Q: What does hybrid DFT (HSE06) give for TiAuAgCs2S4 (space group C222) (at 1.5 GPa)?
A: The atomic volume is 26.9 A^3/atom.

Q: What does DFT-PBEsol give for ordered In0.2Al0.8Sb (space group I-4)?
A: The atomic volume is 30.1 A^3/atom.

Task: estimate the PET-MAD-S 1.6 (machine-learned potential) result for B8 aluminium arsenide.
Answer: atomic volume 18.2 A^3/atom
Experimentally, AlAs (F-43m) has a volume of 22.67 Å³/atom (diffraction).

Q: What does DFT (LDA) give for VSc2PO8 (space group I-4m2)?
A: The atomic volume is 10.8 A^3/atom.

Task: estimate the SCAN+rVV10 result for SrAlLaIn (space group P4mm).
Answer: atomic volume 30.3 A^3/atom

Task: estimate the r2SCAN+rVV10 result for SnZrMg6 (space group Amm2).
Answer: atomic volume 22.0 A^3/atom

Task: estimate the r2SCAN+SOC result for MoLaN3 (space group Pmc21) (-1.6% uniaxial strain along [010]).
Answer: atomic volume 13.2 A^3/atom

Q: What does PET-MAD-S 1.6 (machine-learned potential) give for Ga2In2Ba (space group I4/mmm)?
A: The atomic volume is 25.8 A^3/atom.

Task: estimate the DFT-PBEsol result for hcp hafnium metal (-0.5% biaxial strain in the (10-10) plane).
Answer: atomic volume 21.5 A^3/atom
Experimentally, unstrained Hf (P63/mmc) has a volume of 22.38 Å³/atom (diffraction).

Q: What does hybrid DFT (HSE06) give for AuPtRhY (space group Pmmm)?
A: The atomic volume is 17.3 A^3/atom.

Task: estimate the hybrid DFT (HSE06) result for Ga2MoNaF6 (space group Fm-3m).
Answer: atomic volume 15.6 A^3/atom

Task: estimate the rVV10 result for Zr2HfS2Se4 (space group P3m1) (-0.75% biaxial strain in the (0001) plane).
Answer: atomic volume 24.7 A^3/atom